Calculated properties

cubic Ti4PdPt3Sn4 [P-43m], +6.75% [110]/[001] shear strain by r2SCAN → mean distance to the nearest neighbour 2.619 Å, shortest distance from Ti to its first shell of neighbours 2.598 Å, longest distance from Ti to its first shell of neighbours 2.796 Å
monoclinic ordered Sn0.5Ge0.5F4 [C2/m] by PBE+D3(BJ) → formation energy -2.32 eV per atom
rhombohedral Sb [R-3m] by PET-MAD-S 1.6 (machine-learned potential) (remark: without LO-TO splitting) → highest zone-center phonon 160 cm⁻¹; vs experiment: highest zone-centre phonon 149.8 cm⁻¹ (A7 (Sb-I), 300 K, Raman spectroscopy)
orthorhombic TaCuAl [Amm2] by PBEsol → density of states within about 0.4 eV of the Fermi level 0.567 states/eV per atom
cubic ordered Mg0.75Zn0.25O [Pm-3m] by PBE+D4 → volume 9.5 Å³ per atom
monoclinic VPtTe4 [P2/m], +4.5% [100]/[010] shear strain by PBE+D3(BJ) → magnetic moment 0.27 μB per atom
K6ZnSe4 [P63mc], at 1.5 GPa by r2SCAN → lattice constant a 10.05 Å, lattice constant c 7.647 Å, density 3.060 g/cm³, mean distance to the nearest neighbour 2.889 Å, shortest distance from Se to its first shell of neighbours 2.501 Å, longest distance from Se to its first shell of neighbours 2.512 Å
RuNiGe2 [Pmc21], -1.2% biaxial strain in the (001) plane by r2SCAN → volume 13.8 Å³ per atom
tetragonal Ca2ZnAs2 [I4/mmm] by PET-OMAD-S (machine-learned potential) → lowest optical phonon at the zone centre (negative if imaginary) 37.63 cm⁻¹
hexagonal WMoS2Se2 [P-6m2], uniaxially strained by +1% along [1-100] by rev-vdW-DF2 → energy relative to the unstrained cell 1.080 meV/atom, uniaxial stress, positive in tension 1.911 GPa
cubic perovskite SrFeO3 by PBEsol → density of states within about 0.2 eV of the Fermi level 0.225 states/eV per atom, spin polarisation near the Fermi level -29.44 %, shear modulus (Hill average) 102.1 GPa, Young's modulus (Hill average) 255.0 GPa, elastic constant C11 290.1 GPa, elastic constant C12 108.1 GPa
monoclinic Cd2Al3GaS8 [C2], biaxial ε∥ = +3%, (010) plane by PBEsol → electron effective mass 0.24 electron masses
cubic Li2RhAl [F-43m], uniaxially strained by +1.2% along [110] by r2SCAN → density of states within about 0.2 eV of the Fermi level 0.315 states/eV per atom, mean Fermi velocity 8.217 10⁵ m/s, energy relative to the unstrained cell 0.678 meV/atom, uniaxial stress, positive in tension 1.478 GPa
trigonal InGaAl4N6 [P3m1], biaxial ε∥ = +1.5%, (0001) plane by PBE → hole mass (harmonic mean over directions) 0.792 m_e
Co3Cu [P-3m1], +1.5% biaxial strain in the (11-20) plane, other dimensions held by PBEsol → magnetic moment 1.17 μB per atom
orthorhombic SrCdAsBr [Pmm2] by PBE+D3(BJ) → volume 29.6 Å³ per atom
trigonal In3P2As [P3m1] by PBE → volume 27.5 Å³ per atom
tetragonal LiPbN [P4_2/mmc] by PBE → elastic constant C33 110.6 GPa, elastic constant C44 4.47 GPa
rock-salt SnP by r2SCAN → formation energy 0.00 eV per atom
monoclinic ordered GeS0.5Te0.5 [Pm] by LDA → volume 23.5 Å³ per atom
Ba2LaPO6 [Fm-3m] by HSE06 → theoretical band gap 5.77 eV
hexagonal ordered MnSe0.5Te0.5 [P-6m2], biaxial ε∥ = -0.8%, (0001) plane by r2SCAN → magnetic moment 0.00 μB per atom
InS, sheet by PBEsol → mean in-plane Young's modulus of the sheet 56.57 N/m
w-BN, uniaxially strained by -1.2% along [1-100] by revPBE → volume 5.9 Å³ per atom; vs experiment: unstrained BN (F-43m): volume 5.91 Å³/atom (diffraction)
tetragonal Bi2TiAlO6 [P4/mmm] by BLYP → density of states within about 0.2 eV of the Fermi level 0.304 states/eV per atom
tetragonal PbSn4Te5 [I4/mmm] by PET-OMat-S (machine-learned potential) → formation energy -0.32 eV per atom
tetragonal ThIr2Si2 [P4/nmm], +3% biaxial strain parallel to (001), zero out-of-plane strain by r2SCAN → lowest optical phonon at the zone centre (negative if imaginary) 63.79 cm⁻¹
Ba2SnZrO6 [P4/mmm] by HSE06@PBE → theoretical band gap 3.97 eV; vs experiment: BaZr0.5Sn0.5O3 (alloy, Pm-3m): band gap 4.2 eV (UV-vis diffuse reflectance at room temperature)
rhombohedral InAlO3 [R-3] by LDA → theoretical band gap 2.33 eV
Sr2HfSnO6 [I4/m] by optB88-vdW (remark: doubtful) → hole mass (harmonic mean over directions) 2.442 m_e
trigonal InGaAlAs3 [P3m1] by r2SCAN+D3(BJ) → electron effective mass 0.06 electron masses
rhombohedral Pd3Au3Sn2 [R-3m] by r2SCAN+rVV10 → density of states within about 0.2 eV of the Fermi level 0.341 states/eV per atom